LaY2Ni4Zn2 (space group C2/m), (010) surface, 6.2 Å film
functional: hybrid DFT (HSE06)
DOS within ~0.2 eV of E_F: 0.510 states/eV per atom

IrIn2 (space group #225), (110) facet, 4.5 Å thick
functional: optB88-vdW
DOS within ~0.2 eV of E_F: 0.601 states/eV per atom

AgAlO2 (space group #122)
functional: DFT (r2SCAN)
computed E_g: 1.17 eV
measured: AgAlO2 (Pna21): band gap = 2.95 eV (powder)

Zn2SiO4-V (space group #74), Ga on the Si site (Ga_{Si}), site fraction 1/4
functional: BEEF-vdW
remark: doubtful
net μ_spin per cell: 0.499 Bohr magnetons
highest spin magnetic moment among all atomic sites: 0.079 Bohr magnetons

La2FeGe4 (space group #38)
functional: MACE-MPA-0 (machine-learned potential)
cell volume per atom: 22.1 Å³/atom

CaHfIrGa (space group #216)
functional: hybrid DFT (HSE06)
incompressibility: 134 GPa

Yb2CoNi3Si4 (space group #21)
functional: MACE-MPA-0 (machine-learned potential)
cell volume per atom: 15.1 Å³/atom

Pb2HgS3 (space group C2/m), (100) surface, 12.0 Å film
functional: hybrid DFT (HSE06)
surface energy: 0.21 J m-2